Calculated properties

Crystal	Space group	Case	Theory	Remark	Result	experiment
Mn1 Nb1 O6 Ta1	P42nm	keeping the MgTaNbO6 lattice	GGA-PBEsol	-	mean nearest-neighbour distance 1.989 Å; mean distance d_avg of the 6 nearest atoms from the Mn site 2.098 Å	-
Lu1 Rb1 Se2	R-3m	+3% [0001] uniaxial strain, lateral dimensions fixed	HSE06 hybrid DFT	doubtful	calculated band gap 2.2 eV	-
Sc2TaNbO8	C2	-	r2SCAN meta-GGA	-	ρ_calc 6.164 g/cm^3; mean nearest-neighbour distance 1.937 Å; unit-cell edge length a 6.812 Å; b 10.59 Å; c 4.950 Å; lattice parameter β (conventional cell) 132.1 deg	-
Sb2Te3	R-3m	+0.5% biaxial strain in the (0001) plane	PBE+D3(BJ)	without LO-TO splitting	highest phonon wavenumber at q = 0 (without LO–TO splitting) 166 cm^-1	unstrained Sb2Te3 (rhombohedral, R-3m): highest zone-centre phonon = 165 cm⁻¹ (Raman spectroscopy)
Bi2 S3	-	two-dimensional crystal	WC	-	hole conductivity effective mass (directional harmonic mean) 0.923 mₑ	-
Li3 Mg5	P3m1	keeping the Li3Ag5 lattice	GGA-PBE	-	mean nearest-neighbour distance 2.818 Å; mean distance d_avg of the 12 nearest atoms from the Mg site 2.939 Å	-
Ge3 Si5	Cm	-	GGA-PBE	doubtful: it includes the strain energy of another functional's geometry	formation enthalpy 0.0 eV atom⁻¹	-
Cu1 Zr1	Cm	+1% biaxial strain parallel to (010)	EAM (force field)	doubtful: it relaxed to a cell whose proportions differ from the given one's by over 8%	V/N 18 Å³/atom	-
Bi2 S3 Sb2 Se3	R3m	uniaxial strain ε = +1% along [1-100]	PBE+D3(BJ)	-	effective mass of electrons 0.19 mₑ	-
Al1 B2 N3	R32	under 2 GPa pressure	rVV10	-	V/N 10 Å³/atom	-
In1 Li1 Se4 Zn2	I-42m	under 0.5 GPa pressure	GGA-PBEsol	-	hole conductivity effective mass (directional harmonic mean) 0.314 mₑ	-
Sn5Ge7	C2	+3% biaxial strain in the (010) plane	r2SCAN meta-GGA	-	strain-induced change in total energy 11.12 meV per atom; mean biaxial stress (tension positive) 2.383 GPa	-
K2LiVS4	Fddd	-	HSE06 hybrid DFT	-	calculated band gap 2.6 eV	-
Ir3 La1	R-3m	-	SCAN	-	mean density of states in a window of roughly ±0.4 eV centred on EF 0.769 states/eV per atom	-
Br5 Cr2	C2/c	-	GGA-PBE	-	V/N 28 Å³/atom	-
Cu1 Ga1 S2	Amm2	-	WC	-	formation enthalpy -0.6 eV atom⁻¹	-
CoNiSi4	I41/amd	-1.6% uniaxial strain along [110]	rSCAN	-	mean density of states in a window of roughly ±0.4 eV centred on EF 0.180 states/eV per atom	-
Ag7 In1 O4	P2/m	-	GGA-PBEsol	-	ρ_calc 7.323 g/cm^3; mean nearest-neighbour distance 2.088 Å; unit-cell edge length a 4.793 Å; b 6.083 Å; c 7.446 Å; lattice parameter β (conventional cell) 102.7 deg	-
Hf1 Si4 Ta1 Ti2	Pmm2	-	GGA-PBEsol	doubtful: it includes the strain energy of another functional's geometry	formation enthalpy -0.5 eV atom⁻¹	-
Al2Zr2O7	C2/m	at 4 GPa	MS2	-	calculated minimum direct energy gap 3.826 eV	-
Fe4 Ge1 Nb9	I4/mcm	-	GGA-PBE	-	formation enthalpy -0.1 eV atom⁻¹	-
Ge5 Si2 Sn5	Cm	-	GFN1-xTB (tight binding)	-	incompressibility 65 GPa	-
Al4 As2 P1 Sb1	R3m	-	MACE-MPA-0 (machine-learned potential)	-	lowest optical phonon frequency at Γ (imaginary shown as negative) 53.49 cm^-1	-
B1 N2 Sb1	P-6m2	-	DFT-LDA	-	mean density of states in a window of roughly ±0.2 eV centred on EF 0.438 states/eV per atom; ⟨vF⟩ 4.507 10⁵ m/s	-
Pd1 Se2	-	two-dimensional crystal	r2SCAN meta-GGA	-	hole conductivity effective mass (directional harmonic mean) 1.054 mₑ; average in-plane Young's modulus Y2D 50.79 N/m	-
Cd2 S3 Te1 Zn2	P3m1	-	GGA-PBE	doubtful	c44 13.79 GPa; Poisson's ratio (Hill) 0.369; aggregate compressional wave velocity VP 3.845 km/s; vt (polycrystal) 1.751 km/s; Debye temperature (elastic) 200.3 K	-
Mn2 O1 Se1	I-4m2	-	r2SCAN meta-GGA	not the ground state; doubtful: it includes the strain energy of another functional's geometry	formation enthalpy -0.8 eV atom⁻¹	-
K1 La1 O6 Zr2	Amm2	-	SevenNet-l3i5 (machine-learned potential)	-	V/N 15 Å³/atom	-
CuAu-type InGaAs2	-	(001) biaxial strain, ε∥ = +1.5%, ε⊥ = 0	GGA-PBE	-	mean nearest-neighbour distance 2.581 Å; shortest Ga nearest-neighbour distance 2.548 Å; longest Ga bond length in the first coordination shell 2.548 Å	-
Ca1 O2 Sr1	R-3m	-	rigid-ion Morse (force field)	-	lowest optical phonon frequency at Γ (imaginary shown as negative) 162.3 cm^-1	-
Al1 Co4 Ni2 Pt1	R-3m	-	EAM (force field)	-	lowest optical phonon frequency at Γ (imaginary shown as negative) 100.1 cm^-1	-
BaPbZrHfO6	Pmm2	-	r2SCAN meta-GGA	-	calculated minimum direct energy gap 4.346 eV	-